DFT results

Sm$_3$Mn$_4$Sn$_4$ (space group Immm) was studied in DFT (r2SCAN), where its volume per atom equals 23.2 Å³/atom.

MgBe$_2$Te$_3$ (space group Cc) was studied in r²SCAN+rVV10, where its volume per atom equals 25.7 Å³/atom.

Within DFT (r2SCAN), L10 iron palladium (space group P4/mmm) is found to have a volume per atom of 13.7 Å³/atom.

palmierite-type tribarium phosphate was studied in r²SCAN+rVV10, where its volume per atom equals 14.5 Å³/atom. In the lab, it shows a volume of 14.54 Å³/atom (diffraction).

Within DFT (r2SCAN), KAlH4 (space group Pnma) is found to have a volume per atom of 15.2 Å³/atom. In the lab, it shows a volume of 16.02 Å³/atom (diffraction).

TiNiSi-type MnNiGe was studied in DFT (r2SCAN), where its volume per atom equals 13.2 Å³/atom.

Within r²SCAN+rVV10, K3Fe2Se4 (space group Pnma) is found to have a volume per atom of 27.4 Å³/atom. In the lab, it shows a volume of 28.14 Å³/atom (diffraction).

Sr$_3$Mg$_2$Al$_9$ (space group Immm) was studied in HSEsol, where its volume per atom equals 22.4 Å³/atom.

Within r²SCAN+U, SrMnSeO$_6$ (space group P312) is found to have a volume per atom of 12.6 Å³/atom.

Within DFT (r2SCAN), La$_2$Co$_2$O$_3$Te$_2$ (space group I4/mmm) is found to have a volume per atom of 19.1 Å³/atom.

indium(III) antimonide-I was studied in DFT (r2SCAN), where its volume per atom equals 35.2 Å³/atom. Measurements on InSb (F-43m) find a volume of 33.85 Å³/atom (diffraction).

Within DFT (r2SCAN), LiCaH$_3$ (space group R$\bar{3}$c) is found to have a volume per atom of 9.7 Å³/atom.

Within DFT (r2SCAN), TiMnFe$_4$ (space group F$\bar{4}$3m) is found to have a volume per atom of 12.9 Å³/atom.

CuPN2 (space group I-42d) was studied in DFT (r2SCAN), where its volume per atom equals 9.6 Å³/atom.

Gd$_2$Co$_2$Al (space group Immm) was studied in DFT (r2SCAN), where its volume per atom equals 19.2 Å³/atom. In experiments on it, the volume is 19.27 Å³/atom (diffraction).

Within DFT (r2SCAN), Hf$_4$BN$_2$ (space group R$\bar{3}$m) is found to have a volume per atom of 14.0 Å³/atom.

Within DFT (r2SCAN), Ag$_2$MgSiSe$_2$S$_2$ (space group C2) is found to have a volume per atom of 23.3 Å³/atom.

SiTe (silicon monotelluride) (space group Cmc2$_1$) was studied in r²SCAN+rVV10, where its volume per atom equals 28.7 Å³/atom.

Within r²SCAN+rVV10, CsHS$_2$O$_7$ (space group P$\bar{1}$) is found to have a volume per atom of 15.1 Å³/atom.

MnPt$_4$ (space group I4/m) was studied in DFT (r2SCAN), where its volume per atom equals 15.1 Å³/atom.

Li$_3$SbO$_4$ (lithium orthoantimonate) (space group P2/c) was studied in DFT (r2SCAN), where its volume per atom equals 9.4 Å³/atom. Experimentally, Li3SbO4 (P2/c) has a volume of 9.49 Å³/atom (293 K, diffraction).

NbB (niobium monoboride) (space group Fmmm) (no spin) was studied in DFT (r2SCAN), where its volume per atom equals 11.8 Å³/atom. In experiments on NbB (Cmcm), the volume is 11.39 Å³/atom (diffraction).

Zr$_3$As$_2$ (space group Pnma) was studied in DFT (r2SCAN), where its volume per atom equals 20.2 Å³/atom.

HgZnS$_2$ (space group R3m) was studied in hybrid DFT (HSE06), where its volume per atom equals 22.8 Å³/atom.